DFT results

uranium silicide (USi3) (space group Pm-3m) was studied in DFT-PBEsol, where its shear modulus μ equals 109 GPa and its Young's modulus (Y) equals 262 GPa.
Co4La3Si2B2Br (space group I-4m2) was studied in DFT-r2SCAN, where its ⟨γ⟩_Wulff equals 0.82 J m-2, its Wulff area fraction of the main facet family equals 59 %, its flatness of the minimum-surface-energy crystal shape equals 3.05, its elongation of the Wulff shape equals 1, its sphericity of the Wulff shape equals 0.76 and its energy of formation for a particle 5 nanometres in size equals -0.565 eV atom⁻¹.
WTaHf3Si3N (0001) (space group P-31m) was studied in DFT-PBEsol, where its surface energy γ equals 2.6 J m-2.
Within r2SCAN+rVV10, InNaGeSe4 (space group P1) is found to have a formation energy from the elements of -0.7 eV atom⁻¹.
MgTlLiNaSbSe4 (10-12) (space group P6_3mc) was studied in r2SCAN+rVV10, where its surface energy γ equals 0.5 J m-2.
potassium barium iridium oxide (KBa2IrO6) (space group P2_1/c) was studied in DFT-r2SCAN, where its highest magnetic moment on any atom equals 0.75 μ_B, its Js equals 0.00 T and its lowest energy among non-FM spin configurations, referenced to FM equals -7 meV per magnetic atom.
Within DFT-r2SCAN, Pd7Al12 (space group Pm) is found to have a theoretical density of 5.69 g/cm^3, an energy relative to the most stable decomposition products of 44 meV/atom, a cohesive energy of 4.48 eV atom⁻¹ and an electronic density of states at the Fermi level N(EF) of 0.28 per eV per atom.
Within PET-MAD, the (001) surface of rubidium chromium oxide (RbCr3O5) (space group P2_1/m) is found to have an E_ads(H2, molecular) (MLIP energies and geometries) of -0.10 eV.
intermetallic UCoGa5 (space group P4/mmm) was studied in DFT-r2SCAN, where its average volume per atom equals 17 Å³ per atom. Experiment gives UCoGa5 (P4/mmm) a volume of 17.21 Å³/atom (diffraction).
Within DFT-r2SCAN, Sc2GeSe (space group I4_1/amd) is found to have a magnetic moment per atom of 0.0 μB per atom.
Al2BaSi2O8 (201) (space group P2_1/c) was studied in DFT-r2SCAN, where its ionisation energy equals 6.7 eV.
Within r2SCAN+U+rVV10, VO4BFH (space group P-1) is found to have a theoretical density of 2.70 g/cm^3 and an energy relative to the most stable decomposition products of 94 meV/atom.
potassium molybdenum nitride (K4Mo14N21) (space group P-6) was studied in DFT-r2SCAN, where its formation energy from the elements equals -0.5 eV atom⁻¹.
Within DFT-r2SCAN, LaTa7O19 (space group P-6c2) is found to have a theoretical density of 8.40 g/cm^3, an energy relative to the most stable decomposition products of -14 meV/atom and a cohesive energy of 7.42 eV atom⁻¹.
Within DFT-r2SCAN, intermetallic ErTmAu2 (space group Amm2) (remark: 4f moments left out) is found to have a magnetic moment per atom of 0.0 μB per atom.
Within DFT-r2SCAN, Au8GeAs15 (space group P1) is found to have a shear modulus μ of 23 GPa and a Young's modulus (Y) of 59 GPa.